DFT results

We ran PET-OMat-S (machine-learned potential) on AlLuN₂ (#123) and found that its G_VRH is 154.7 GPa, its VRH-averaged elastic modulus E is 366.0 GPa, its stiffness matrix element C11 is 410.9 GPa, its stiffness matrix element C12 is 62.14 GPa, its stiffness matrix element C13 is 100.5 GPa and its stiffness matrix element C33 is 382.8 GPa.
When TaNb (#65) (in the NbMo lattice) is calculated with GGA-PBE, the mean nearest-neighbour (NN) spacing is 2.778 Å and the ⟨d⟩ from the Ta site to its 8 NNs is 2.792 Å.
When Al₃Ga₂P₃As₂ (#160) is calculated with GGA-PBE, the a-axis length is 3.958 Å, the cell parameter along the c axis is 48.48 Å, the crystallographic density D_x is 3.507 g/cm³, the mean nearest-neighbour (NN) spacing is 2.407 Å, the shortest Ga–neighbor distance in the first coordination shell is 2.389 Å and the maximum first-shell bond length around gallium is 2.485 Å.
We ran DFT-LDA on Cr₂Cu₂PAs (#99) (under +5.4% shear between [110] and [001]) and found that its net magnetic moment μ is 0.03 μ_B/atom.
We ran PBE+D3 on Mg₄CBr₄ (#139) and found that its cell volume per atom is 19.9 Å^3/atom.
We ran PBE+U on Fe₂CdO₄ (#141) and found that its maximum spin magnetic moment on a single atom is 4.290 μ_B.
When a two-dimensional structure of PtSe₂ (+0.75% in-plane biaxial strain) is calculated with GFN1-xTB (tight binding) (remark: without LO-TO splitting), the highest phonon wavenumber at q = 0 (without LO–TO splitting) is 217 1/cm.
We ran r²SCAN on TaNSe (#14) and found that its shortest Se–neighbor distance in the first coordination shell is 2.622 Å and its maximum first-shell bond length around selenium is 3.524 Å.
We ran DFT-LDA on In₄NAs₃ (#160) ((101̄0)-plane biaxial strain: -1.2%) and found that its density of electronic states g(E) within roughly 0.2 eV on either side of the Fermi level is 0.097 states/eV per atom, its elastic strain energy is 2.360 meV atom⁻¹ and its mean in-plane stress σ_∥ (positive = tensile) is -1.328 GPa.
We ran r²SCAN on Ag₃V₄CaO₁₂ (#204) and found that its maximum spin magnetic moment on a single atom is 0.610 μ_B.
We ran optB88-vdW on MnPtCo2 (Cmm2) (on the lattice of MnFeCo2) and found that its net magnetic moment μ is 1.35 μ_B/atom.
When PdMnAsCl (#156) (external pressure of 4 GPa) is calculated with GGA-PBE, the net magnetic moment μ is 0.72 μ_B/atom.
When Ni₆Ge₂P (#189) (external pressure of 2 GPa) is calculated with GGA-PBE, the density of electronic states g(E) within roughly 0.2 eV on either side of the Fermi level is 0.222 states/eV per atom.
When 2H-ScCuO₂ is calculated with GGA-PBE, the cell volume per atom is 13.1 Å^3/atom. Experimentally, it has a volume of 12.79 Å³/atom (250 K, diffraction).
When Zn₄CdMg₃O₈ (#6) is calculated with SevenNet-l3i5 (machine-learned potential) (remark: without LO-TO splitting), the highest phonon wavenumber at q = 0 (without LO–TO splitting) is 584 1/cm.
We ran HSE06@PBE on Zn₅MgO₆ (#156) and found that its computed electronic band gap is 2.81 eV.